DFT results

With HSE, we obtain for BiInS2 in P21/m, monoclinic a theoretical smallest direct band-gap energy Eg,dir of 0.22 eV and a theoretical Eg (with SOC) of 0.00 eV.
With r²SCAN, we obtain for Cu2SiS3 in Cmc21, orthorhombic a theoretical smallest direct band-gap energy Eg,dir of 1.76 eV. As measured, Cu2SiS3 (Cc) has a band gap of 2.56 eV (powder).
With HSE, we obtain for YBiS3 in P21/m a theoretical smallest direct band-gap energy Eg,dir of 2.36 eV and a theoretical Eg (with SOC) of 1.53 eV.
With r2SCAN+rVV10, we obtain for K4SeBr2 in I41/amd, tetragonal a theoretical smallest direct band-gap energy Eg,dir of 2.57 eV.
With HSE, we obtain for K2CO3 (pearl ash) in P63/mmc, hexagonal a theoretical smallest direct band-gap energy Eg,dir of 5.23 eV.
With HSE, we obtain for Sc2Ti2O7 in Fd-3m, cubic a theoretical smallest direct band-gap energy Eg,dir of 4.00 eV.
With HSE, we obtain for behierite (tantalum orthoborate) a theoretical smallest direct band-gap energy Eg,dir of 5.29 eV.
Calculations on Sb3AsTe6 in Cm with HSE yield a theoretical smallest direct band-gap energy Eg,dir of 0.59 eV.